Calculations on copper magnesium iridium oxide (CuMg2IrO6) in P21/c with r²SCAN yield an E_form of -1.61 eV atom⁻¹. With r2SCAN+rVV10, we obtain for ScIn3S6 in I41/amd a calculated density of 4.13 g/cm^3, an energy relative to the most stable decomposition products of 26 meV per atom and a cohesion energy of 4.17 eV atom⁻¹. Calculations on the (20-1) GeSi2Se6 surface in C2/c with the study of adsorption in HSE06 (starting from r2SCAN+rVV10's structures) yield a CO adsorption energy (HSE06) of -0.19 eV. Calculations on lanthanum zirconium nitride (La4ZrN4) in C2/m with r²SCAN yield a theoretical VBM–CBM gap of 0.00 eV. Experiment gives ZrGa (I41/amd) a volume of 19.20 Å³/atom (diffraction). With r²SCAN, we obtain for the Zr-Ga compound ZrGa in Cmcm a mean atomic volume of 19.2 Å³ per atom. With r2SCAN, against HSE06's band edges, we obtain for Ti on W's site in monoclinic WO3 in P21/c a depth of the donor charge transition level from the CBM of 1.53 eV, an acceptor ionisation energy (EA − EV) of 1.37 eV and an energy separation between the deepest defect level and the nearest band edge of 1.37 eV. Calculations on Mg7Si8O22(O2) in C2/m with r²SCAN yield a depth of the hole polaron level of 3.41 eV and a self-trapping energy EST of a hole of 1.767 eV. Calculations on the (210) face of niobium platinum silicide (NbPtSi) in Pnma with RPBE yield a DFT (RPBE) adsorption energy for C* of 2.00 eV. With r2SCAN+rVV10, we obtain for magnesium indium gallium sulfide (MgInGaS4) in P4122 a mean atomic volume of 20.3 Å³ per atom. Calculations on indium tantalum niobium sulfide (In2Ta2NbS6) in R32 with r2SCAN+rVV10 yield a K0 of 39 GPa. With r2SCAN+U, we obtain for Cu4GaAl7O16 in P2/m a calculated density of 4.82 g/cm^3 and an energy relative to the most stable decomposition products of 45 meV per atom. With r²SCAN, we obtain for lithium zirconium antimonide (LiZrSb) in P4/nmm a mean atomic volume of 24.2 Å³ per atom. With r2SCAN+rVV10, we obtain for copper manganese tungsten selenide (Cu6MnWSe8) in F-43m an E_form of -0.35 eV atom⁻¹. With r²SCAN, we obtain for ErBi2O4Cl in P4/mmm (remark: 4f moments left out) a magnetic moment per atom of 0.00 Bohr magnetons per atom. Calculations on CdTeI in C2/m with HSE06+D3 yield a magnetic moment per atom of 0.00 Bohr magnetons per atom. With HSE06, we obtain for orthorhombic Ba2SiO4 in Pnma a theoretical minimum direct energy gap of 6.48 eV.